Computed values

wurtzite zinc sulfide (P63mc), -0.75% biaxial strain in the (0001) plane / PET-OMAD-S (machine-learned potential) / strain-induced change in total energy: 1.096 meV atom⁻¹ / average in-plane stress (tensile positive): -1.232 GPa
AlBN2 (P3m1), +2.4% biaxial strain in the (10-10) plane, other dimensions held / mBJ / theoretical lowest direct band-gap energy E_dir: 5.493 eV
alpha-germanium, +1.5% biaxial strain in the (001) plane, other dimensions held / GFN1-xTB (tight binding) / theoretical E_g: 0.00 eV
AlSc2N3 (I4/mmm), +4.5% uniaxial strain along [001], other dimensions held / TASK / theoretical E_g: 1.15 eV
ZrGeC2 (R3m) / MACE-MPA-0 (machine-learned potential) / lowest zone-centre optic mode frequency (negative when imaginary): 15.96 cm-1
ZrSiC2 (P3m1) / DFT (r2SCAN) / volume per atom: 13.4 Å3/atom
AlB2-type hafnium diboride (P6/mmm) / BLYP / volume per atom: 10.3 Å3/atom; vs measured: volume = 9.90 Å³/atom (diffraction)
ZrSi2 (zirconium disilicide) (Fddd), on the lattice of TiSi2 / DFT (r2SCAN) / density of states within about 0.2 eV of the Fermi energy: 0.280 states/eV per atom / Drude ħω_p (rms average over x, y and z): 5.935 eV / direction-averaged resistivity scaling figure of merit (ρ_0λ): 12.01 10⁻¹⁶ Ω m²
ScInN2 (P4/nmm) / SevenNet-0 (machine-learned potential) / volume per atom: 12.2 Å3/atom
Zn2Nb (Fd-3m) / DFT-PBE / volume per atom: 15.1 Å3/atom; vs measured: Zn2Nb (P63/mmc): volume = 15.02 Å³/atom (diffraction)
Pb3Ca (Pm-3m) / PET-OMAD-S (machine-learned potential) (remark: without LO-TO splitting) / highest optical phonon frequency at Γ: 145 cm-1
BN (boron nitride) (F-43m) / DFT-PBE / hole effective mass (harmonic mean over directions): 0.520 m_e
NiZn3 (P4/mmm) / DFT (r2SCAN) / density of states within about 0.2 eV of the Fermi energy: 0.353 states/eV per atom / Fermi velocity averaged over the Fermi surface: 6.772 10⁵ m/s / Drude ħω_p (rms average over x, y and z): 7.356 eV / basal-plane Drude plasma energy ħω_p: 7.204 eV / c-axis Drude plasma frequency: 7.652 eV / direction-averaged resistivity scaling figure of merit (ρ_0λ): 8.410 10⁻¹⁶ Ω m²
rock-salt ScSb (Fm-3m) / DFT-PBEsol / ρ: 5.663 g/cm^3 / mean nearest-neighbour distance: 2.902 Å / a: 5.804 Å / Sb-site bond length averaged over the 6 nearest neighbours: 2.902 Å; vs measured: a = 5.86 Å (rock-salt)
CdCSe3 (R-3c) / DFT (r2SCAN) / ρ: 5.084 g/cm^3 / mean nearest-neighbour distance: 2.046 Å / a: 6.359 Å / c-axis lattice parameter: 20.22 Å / average first-shell bond length around the Se site: 1.852 Å
VTi2B6 (R-3m) / WC / density of states within about 0.4 eV of the Fermi energy: 0.272 states/eV per atom
AuCu3-type In3Sc / DFT (r2SCAN) (remark: doubtful) / λ_e-ph: 0.545
ordered Hg0.5Mg0.5S (P3m1) / PET-MAD-S 1.6 (machine-learned potential) / lowest zone-centre optic mode frequency (negative when imaginary): 49.56 cm-1
Y2CdHg (P4/mmm) / DFT-PBEsol / ρ: 8.207 g/cm^3 / mean nearest-neighbour distance: 3.183 Å / mean Cd–neighbor distance (8 nearest neighbors): 3.183 Å / mean Hg–neighbor distance (8 nearest neighbors): 3.183 Å
hcp Hf (P63/mmc), at 4.5 GPa / MS2 / volume per atom: 20.9 Å3/atom; vs measured: Hf (P63/mmc) at ambient pressure: volume = 22.35 Å³/atom (diffraction)
tetragonal platinum(II) sulfide, -2.25% uniaxial strain along [001] / DFT-PBE (remark: doubtful) / hole effective mass (harmonic mean over directions): 0.442 m_e
zinc-blende ZnO, +2.4% uniaxial strain along [110], other dimensions held / DFT (r2SCAN) / effective mass of electrons: 0.18 m_e; vs measured: unstrained ZnO (wurtzite, P63mc): electron mass = 0.27 m_e
BP (boron phosphide) (P-6m2) / GFN1-xTB (tight binding) / theoretical E_g: 0.00 eV; vs measured: BP (F-43m): band gap = 2.0 eV (300 K)
InGaAlP3 (P3m1), +1.6% uniaxial strain along [0001] / GFN1-xTB (tight binding) / volume per atom: 23.4 Å3/atom